DFT results

ZrNi₁₂ [C2/m] | PBEsol (remark: doubtful: it relaxed to a cell whose proportions differ from the given one's by over 8%) | density of states within about 0.4 eV of the Fermi level 1.544 states/eV per atom | spin polarisation near the Fermi level -39.97 % | largest spin moment on one atom 0.465 μB
V₆Pd₃NiAg₂ [C2/m] | r2SCAN | density of states within about 0.4 eV of the Fermi level 0.962 states/eV per atom | shear modulus (Hill average) 70.72 GPa | Young's modulus (Hill average) 188.1 GPa | energy of mixing from V2PdAg and V2PdNi in the P4/mmm structure 7.802 meV/atom | Poisson's ratio (Hill average) 0.330 | longitudinal speed of sound in a polycrystal 5.580 km/s
Zr₅Ir₃ [P6₃/mcm], Hf-for-Zr substitution (HfZr) (8-fold site), 1 in 20 | PBEsol | density of states within about 0.4 eV of the Fermi level 0.845 states/eV per atom
A15 V₃Ir [Pm3̄n], As-for-Ir substitution (As_Ir), 1 in 8 | HISS | density of states within about 0.4 eV of the Fermi level 0.475 states/eV per atom
TiPd₄Au₃ [I4/mmm] | optPBE-vdW | density of states within about 0.4 eV of the Fermi level 0.538 states/eV per atom
RuWO₅ [Pmma], neutral Ru on the W site (RuW), 28-atom cell | HSEsol | density of states within about 0.4 eV of the Fermi level 0.180 states/eV per atom
UCuAs₂ [P4/nmm] | BEEF-vdW | density of states within about 0.4 eV of the Fermi level 1.258 states/eV per atom | spin polarisation near the Fermi level 79.58 % | largest spin moment on one atom 2.215 μB
Sr₂PdCuAs₂ [P6̄m2] | r2SCAN (remark: doubtful: the k-mesh, or the interpolation on it, may be too coarse) | density of states within about 0.4 eV of the Fermi level 0.261 states/eV per atom
Ti₆Pb₂O [P3̄m1], Ge-for-Pb substitution (GePb), 1 in 6 | TM | density of states within about 0.4 eV of the Fermi level 0.972 states/eV per atom
Hf₂TiN₃ [P2₁/m] | optB88-vdW | density of states within about 0.4 eV of the Fermi level 0.353 states/eV per atom
Ta3WCo8 [P3m1] | r2SCAN | density of states within about 0.4 eV of the Fermi level 1.369 states/eV per atom
Zr₂BiAs [P6₃/mmc], Mg-for-Bi substitution (MgBi), 1 in 8 | EV93 | density of states within about 0.4 eV of the Fermi level 0.457 states/eV per atom
La₃AlN [R3̄m], As-for-N substitution (AsN), 1 in 7 | optPBE-vdW | density of states within about 0.4 eV of the Fermi level 0.630 states/eV per atom
manganese ditelluride [Pa3̄] | PBEsol | density of states within about 0.4 eV of the Fermi level 0.891 states/eV per atom | spin polarisation near the Fermi level -74.02 % | largest spin moment on one atom 1.223 μB; vs lab value: ordered moment = 4.28 μB (for Mn, at 4 K)
Ga₄N₃As [Cm], Pb-for-Ga substitution (PbGa) (next to 3 N), 1 in 16 | HSE06 | density of states within about 0.4 eV of the Fermi level 0.066 states/eV per atom
vanadium disilicide [I4/mmm] | HSE06 | density of states within about 0.4 eV of the Fermi level 0.322 states/eV per atom
BaLaCuO4 [I4mm], Cd substituting for Cu, 1 in 5 | PBEsol (remark: doubtful: the average over energy may be far from the value at the Fermi level itself, and can even change the other way) | density of states within about 0.4 eV of the Fermi level 0.273 states/eV per atom
MoIr₇ [Fm3̄m], Ag-for-Ir substitution (AgIr) (next to 12 Ir), 1 in 28 | r2SCAN | density of states within about 0.4 eV of the Fermi level 0.782 states/eV per atom
alpha-Sr2VO4 [I4/mmm] | r²SCAN+D3(BJ) | density of states within about 0.4 eV of the Fermi level 0.266 states/eV per atom | spin polarisation near the Fermi level 94.86 % | largest spin moment on one atom 0.858 μB
LaPtPdAl₂ [P4/nmm], neutral Al vacancy defect (VAl) (5-fold site), 30-atom cell | HSE06 | density of states within about 0.4 eV of the Fermi level 0.508 states/eV per atom
Ba₂RuSnO₆ [Fm3̄m] | BLYP | density of states within about 0.4 eV of the Fermi level 0.383 states/eV per atom | spin polarisation near the Fermi level -74.70 % | largest spin moment on one atom 1.358 μB
Ta₃CrSe₈ [P6̄m2] | rMS-RPBEl (remark: not the ground state) | density of states within about 0.4 eV of the Fermi level 0.582 states/eV per atom | spin polarisation near the Fermi level 12.98 % | largest spin moment on one atom 2.676 μB
LaY5Bi6 [C2/m], Te substituting for Bi (site 2 of 2), 1 in 18 | HSEsol (remark: doubtful) | density of states within about 0.4 eV of the Fermi level 0.141 states/eV per atom
LaMn2Al2C [P4/mmm], neutral La vacancy, 24-atom cell | HISS | density of states within about 0.4 eV of the Fermi level 0.332 states/eV per atom | spin polarisation near the Fermi level -19.80 % | largest spin moment on one atom 3.277 μB
SnMoSe₄ [Cm], neutral Sn vacancy defect (VSn), 36-atom cell | LDA | density of states within about 0.4 eV of the Fermi level 0.515 states/eV per atom
BaPtBiO₆ [P312], neutral Pt self-interstitial (Ptᵢ), 27-atom cell | optB86b-vdW | density of states within about 0.4 eV of the Fermi level 0.297 states/eV per atom
Sr2AgCu3P4 [P-4m2], neutral P vacancy (site 2 of 3), 30-atom cell | rev-vdW-DF2 | density of states within about 0.4 eV of the Fermi level 0.342 states/eV per atom
HfNiCuIn [P-3m1], Sc substituting for Hf, 1 in 8 | HSE06 | density of states within about 0.4 eV of the Fermi level 0.398 states/eV per atom
Zn2In3MnS8 [R-3m] | BLYP | density of states within about 0.4 eV of the Fermi level 0.169 states/eV per atom | spin polarisation near the Fermi level 72.33 % | largest spin moment on one atom 3.694 μB
Ca3ScAu4 [P4/mmm], Ag substituting for Au (14-fold site), 1 in 16 | r²SCAN+SOC | density of states within about 0.4 eV of the Fermi level 0.535 states/eV per atom
Ir13AuRh2 [Cm], close pair | PBEsol | density of states within about 0.4 eV of the Fermi level 0.984 states/eV per atom
Ca₂Zn₄InGa₃ [P4̄m2], Sn-for-In substitution (SnIn), 1 in 4 | optB88-vdW | density of states within about 0.4 eV of the Fermi level 0.339 states/eV per atom